Simulation summary

crystal	symmetry	method	remark	result	observed
LiAcCl₄	I4₁/a, No. 88	time-dependent LDA	-	main EELS peak energy (TDDFT) 24.0 eV	-
RbAsF6	R-3	r²SCAN	-	calculated band-gap energy 6.65 eV	-
LiCeNS	P4/nmm	the Bethe-Salpeter equation (on r2SCAN's bands)	-	BSE binding energy of the lowest singlet exciton 0.367 eV; energy of the first bright exciton relative to the lowest singlet exciton 0.000 meV; total oscillator strength f_tot of the first bright exciton 1.27 per nm³; polarization-maximized oscillator strength of the lowest bright excitonic transition 1.9 per nm³; energy of the lowest singlet exciton relative to the lowest triplet 102.6 meV	-
PtTe	R-3m, No. 166	r2SCAN+rVV10	-	formation enthalpy -0.33 eV/atom	-
ZrRu₃B	Pm-3m, No. 221	r²SCAN	-	mean atomic volume 13.8 A^3/atom	-
aluminium vanadate (AlVO₄)	C2/m, No. 12	r²SCAN	-	ε_inf 4.75	-
Li2AuSb	F-43m	r²SCAN	-	mass per unit volume 7.83 g/cm^3; formation energy ΔEcp relative to the most competing phases 6 meV atom⁻¹; cohesive energy of the solid 2.85 eV/atom; DOS at EF 0.05 per eV per atom	-
CaZnSi	P-6m2	r²SCAN	-	mass per unit volume 3.46 g/cm^3; formation energy ΔEcp relative to the most competing phases 41 meV atom⁻¹; cohesive energy of the solid 3.23 eV/atom; DOS at EF 0.36 per eV per atom	-
potassium tricyanomethanide (KC₄N₃)	P-1, No. 2	r²SCAN	-	mean atomic volume 17.9 A^3/atom	-
YB3O6	Pbcn	r2SCAN+rVV10	-	formation enthalpy -3.01 eV/atom	-
NbNi₆Te₂	I4mm, No. 107	r²SCAN	-	formation enthalpy -0.18 eV/atom	-
Hf₂SnB₂	P-6m2, No. 187	r²SCAN	-	r2SCAN resistivity of a square wire of width 8 nm at room temperature 22.4 micro-ohm cm	-
Ca₂La₂O(BO₃)₂F₂	P-62m, No. 189	HSE06	-	calculated smallest direct gap 7.03 eV	-
WSF4	I4mm	r2SCAN+rVV10	-	net magnetic moment μ 0.00 μB/atom	-
orthorhombic GeS	Pnma	HSE06	-	calculated band-gap energy 1.70 eV	band gap 1.6 eV
LiSn	Pm-3m, No. 221	r2SCAN, from the optical spectrum	-	intraband plasma frequency 9.21 eV	-
α-NaFeO2-type SrHfN2	R-3m	r²SCAN	without LO-TO splitting	highest phonon wavenumber at q = 0 (without LO–TO splitting) 615 cm-1	-
PdBiSb	P213	r²SCAN	-	calculated band-gap energy 0.00 eV	-
RbZn2As2H	I4mm	r²SCAN	-	net magnetic moment μ 0.00 μB/atom	-
Li₃Lu₃Si₂C	P-62m, No. 189	r²SCAN	-	mass per unit volume 6.73 g/cm^3; formation energy ΔEcp relative to the most competing phases 105 meV atom⁻¹; cohesive energy of the solid 4.28 eV/atom; DOS at EF 0.09 per eV per atom	-
copper scandium oxide (CuScO₂)	P2/c, No. 13	r²SCAN	-	mean atomic volume 12.2 A^3/atom	CuScO2 (P63/mmc): volume 12.77 Å³/atom (50 K, diffraction)
bismuth oxide fluoride (BiOF)	Pbcm, No. 57	r²SCAN	-	mean atomic volume 14.7 A^3/atom	BiOF (P4/nmm): volume 14.66 Å³/atom (diffraction)
Pt₃CuBi₈	R-3, No. 148	r2SCAN+rVV10	-	mass per unit volume 12.68 g/cm^3; formation energy ΔEcp relative to the most competing phases 55 meV atom⁻¹; cohesive energy of the solid 3.72 eV/atom; DOS at EF 0.37 per eV per atom	-
Na4WMo3O14	P1	r2SCAN+rVV10	-	pressure coefficient of the mean refractive index 16.93 10⁻³ per GPa; maximum stress-optic coefficient 40.4 per TPa; highest AO figure of merit for longitudinal acoustic waves 65.35 10⁻¹⁵ s³/kg; maximum Brillouin figure of merit n⁷p²/(ρv) 1403.1 10⁻⁹ m² s/kg	-